DFT results

HfMoSi2C4 (P3m1), +1% biaxial strain in the (0001) plane by DFT (PBEsol) -> energy relative to the unstrained cell 2.925 meV/atom, mean in-plane stress, positive in tension 3.765 GPa
macedonite (TiPbO₃) by DFT (r2SCAN) -> volume 13.0 Å³ per atom [expt.: volume 12.68 Å³/atom (298 K, diffraction)]
RhCrHf₂ (P4/mmm, tetragonal) by DFT (PBEsol) -> bulk modulus 173 GPa
Cu2Co2PtNi (P4/mmm), +1% biaxial strain in the (001) plane by DFT (r2SCAN) -> strain normal to the (001) plane -1.419 %